DFT results

HISS predicts that the Ta4Al2CN(11-20) surface in P-3m1, #164 (7.5 Å thick) (remark: doubtful: it includes the strain energy of another functional's geometry) has a γ_surf of 2.85 J/m^2. HSE gives CrB-type VB in Cmcm (remark: doubtful: it includes the strain energy of another functional's geometry) a formation energy from the elements of -1.00 eV/atom. In experiments on VB (Cmcm), the formation enthalpy is -138.49 kJ/mol (298 K). BEEF-vdW gives V_Hf[0] (12-fold site) in Hf2Zr2O in P4/mmm, #123 (40-atom supercell, referenced to the pure elements) (remark: doubtful: it includes the strain energy of another functional's geometry) a ΔEf of 2.79 eV. GGA-PBEsol predicts that the Ag3Ga2(0001) surface in R-3, #148 (10.7 Å thick) has a calculated bandgap energy of 0.00 eV. GGA-PBEsol gives Ni2GaGe2 in Pmmn a mean density of states in a window of roughly ±0.2 eV centred on EF of 0.357 states/eV per atom. HSEsol predicts that Cr substituting for Nb (site 1 of 2) in NbS3-I in P-1 (1 in 8) has a calculated widest DOS gap near the Fermi level EF of 1.042 eV, a calculated E_LUMO − E_HOMO of 1.042 eV, a total magnetic moment per cell of 3 μB and a maximum site-projected spin moment of 2.893 μB. As measured, undoped NbS3 (P-1) has a band gap of 1.0 eV (photoconduction edge). r²SCAN gives W_Mo (site 3 of 3) in Mo7CrN8 in P3m1, #156 (1-in-14 replacement) a substitutional energy of 0.37 eV. HSE gives the (100) surface of BaZnTiSe4 in P4/nbm (4.1 Å film) a conduction band minimum below the vacuum level of 3.16 eV. AM05 predicts that the BaCaAu2(110) surface in P4/mmm, #123 (8.0 Å thick) has a mean density of states in a window of roughly ±0.2 eV centred on EF of 0.641 states/eV per atom. r²SCAN predicts that Li3Ag2Cu in Amm2, #38 has an average bond length from Li to its 12 closest atoms of 2.791 angstrom. SevenNet-l3i5+D3(BJ) (machine-learned potential) predicts that Ga_C in ZnCN2 (zinc carbodiimide) in C2, #5 (1-in-8 replacement) has a substitutional energy of 3.28 eV. r²SCAN predicts that Bi_Cd in CdHg3S4 in Pmn21, #31 (1-in-4 replacement) has a substitutional energy of 2.03 eV. PET-MAD-S 1.6 (machine-learned potential) gives Au_i[0] in AuSnSb in F-43m, #216 (24-atom supercell, referenced to the pure elements) a ΔEf of 1.07 eV. HSE gives the HfPt8(100) surface in I4/mmm, #139 (12.6 Å thick) a mean density of states in a window of roughly ±0.2 eV centred on EF of 0.765 states/eV per atom. GGA-PBEsol predicts that the ZrCu2Ga(110) surface in Fm-3m, #225 (4.3 Å thick) has a work function Φ of 4.33 eV. HSE predicts that Nb_Bi in tetragonal scheelite bismuth vanadium tetraoxide (1-in-4 replacement) (remark: doubtful: it includes the strain energy of another functional's geometry) has a substitutional energy of -2.91 eV.